Pd2GeSi in Pmn2_1, -0.75% (001) biaxial strain
functional: r²SCAN
a: 3.437 angstrom
b lattice parameter: 5.706 angstrom
c: 6.263 angstrom
density: 8.478 g/cc
average nearest-neighbor distance: 2.468 angstrom
shortest Ge–X distance (X in the first shell): 2.506 angstrom

HgMgS2 in P3m1, uniaxially strained by -2% along [0001]
functional: BLYP
average volume per atom: 27 Å3/atom

W3MoO12 in P4mm, at p = 12 GPa
functional: LDA
remark: doubtful: the gap is so narrow that the bands may be inverted
electron effective mass: 0.21 mₑ

InB5N3P3 in Amm2
functional: PBE+D3(BJ)
lowest ω_opt(Γ) (< 0 if imaginary): -250.5 cm-1

NiIrZnSi in F-43m, at p = 6 GPa
functional: PBE
average volume per atom: 13 Å3/atom

CuCoNi2 in P-6m2
functional: PET-OMat-S (machine-learned potential)
lowest ω_opt(Γ) (< 0 if imaginary): 87.27 cm-1

HfSi in Cmmm
functional: PBEsol
density: 10.13 g/cc
average nearest-neighbor distance: 2.718 angstrom
a: 3.857 angstrom
b lattice parameter: 4.586 angstrom
c: 3.830 angstrom
mean distance between the hafnium site and the 12 closest atoms: 2.900 angstrom
measured: HfSi (FeB type, Pnma): density 10.27 g/cm³

AgNiSb in Pna2_1
functional: PBE
average volume per atom: 18 Å3/atom

half-Heusler TiCoAs in F-43m, +4.5% shear deformation between [001] and [110]
functional: GW (G0W0@PBE)
calculated bandgap: 1.6 eV

Co3B in P-3m1
functional: PBE
average volume per atom: 10 Å3/atom
measured: Co3B (Pnma): volume 9.54 Å³/atom (diffraction)

Sc2O3 in Ia-3, using the Y2O3 cell parameters
functional: r²SCAN
electron effective mass: 1.78 mₑ

CdZn2O3 in Cm, uniaxially strained by +2.25% along [100]
functional: PBE
strain-induced change in total energy: 1.762 meV/atom
uniaxial stress (tension positive): 2.042 GPa

ScBN2 in P3m1
functional: MACE-MPA-0 (machine-learned potential)
average volume per atom: 10 Å3/atom

TaNbP2 in P-6
functional: PBE
density: 7.665 g/cc
average nearest-neighbor distance: 2.449 angstrom
a: 6.195 angstrom
c: 6.568 angstrom
mean distance between the phosphorus site and the 5 closest atoms: 2.503 angstrom

AuNiCd2Pb2 in F222
functional: AM05
remark: without LO-TO splitting
highest-frequency Γ mode without LO–TO splitting: 203 cm-1

CaC2-type BaO2
functional: PET-MAD-S 1.6+D3(BJ) (machine-learned potential)
average volume per atom: 16 Å3/atom
measured: volume 16.52 Å³/atom (diffraction)

CrMnSb2 in Pnnm
functional: LDA
total magnetic moment per atom: 1.3 μB/atom

wurtzite InAs in P6_3mc
functional: GFN1-xTB (tight binding)
average volume per atom: 28 Å3/atom
measured: InAs (F-43m): volume 27.79 Å³/atom (diffraction)

TiN in P6_3/mmc, using the MoN cell parameters
functional: PBEsol
DOS at EF: 0.630 states/eV per atom
spin polarization near the Fermi level: 19.28 %
maximum atom-resolved spin moment: 0.289 μB

Co2WMoO8 in P2, uniaxially strained by -2.4% along [100]
functional: PBE
distance from molybdenum to the furthest atom in its first coordination sphere: 2.159 angstrom
strain averaged over the two transverse directions: 0.753 %

Ti2Nb4C3 in P-3m1
functional: PET-OMat-S (machine-learned potential)
C44: 33.48 GPa
Poisson's ratio from the Hill-averaged bulk and shear moduli: 0.346
speed of sound (longitudinal, polycrystalline): 6.261 km/s
transverse sound velocity vt of the polycrystalline aggregate: 3.041 km/s
Debye temperature ΘD from the average sound velocity: 422.4 K

SiGeP2O in P2_1
functional: r²SCAN
density: 3.095 g/cc
average nearest-neighbor distance: 1.917 angstrom
a: 5.972 angstrom
b lattice parameter: 5.941 angstrom
c: 6.046 angstrom
lattice angle β of the conventional cell: 116.7 °

C in R-3m, started as R-3m (form 2)
functional: GFN1-xTB (tight binding)
energy relative to the R-3m (form 1) phase: 3.25 meV/atom

Fe9NiSn2 in Cmmm
functional: PBEsol
E_form: 0.1 eV/atom

CoNiPAs in Pmm2, at p = 16 GPa
functional: r²SCAN
distance from cobalt to the furthest atom in its first coordination sphere: 2.501 angstrom
ΔV/V: -7.296 %

Ti2Fe4SnC in P4/mmm
functional: PBEsol
remark: doubtful
mean density of states in a window of roughly ±0.2 eV centred on EF: 0.360 states/eV per atom

LiH in Fm-3m, +2% biaxial strain in the (001) plane
functional: PBEsol
strain-induced change in total energy: 1.335 meV/atom
mean in-plane stress (negative in compression): 1.804 GPa

TiS2 in P-3m1, +2.4% (0001) biaxial strain
functional: r2SCAN+rVV10
calculated minimum direct band gap: 0.540 eV

Pt8Ge3Si5 in Pm
functional: PW91
mean density of states in a window of roughly ±0.4 eV centred on EF: 0.273 states/eV per atom

AgCu2Ge in Pm, uniaxially strained by -1.5% along [010]
functional: r²SCAN
a: 4.704 angstrom
b lattice parameter: 4.173 angstrom
c: 5.805 angstrom
density: 8.969 g/cc
average nearest-neighbor distance: 2.556 angstrom
shortest Ge–X distance (X in the first shell): 2.481 angstrom

InGa3Se4 in P3m1
functional: PBE+D3(BJ)
lowest ω_opt(Γ) (< 0 if imaginary): 18.19 cm-1

ZrNbN2 in P4/mmm, (001) plane strained biaxially by -4.5%, remaining dimensions unchanged
functional: PBE
mean density of states in a window of roughly ±0.2 eV centred on EF: 0.357 states/eV per atom
avg. Fermi velocity vF: 9.622 10⁵ m/s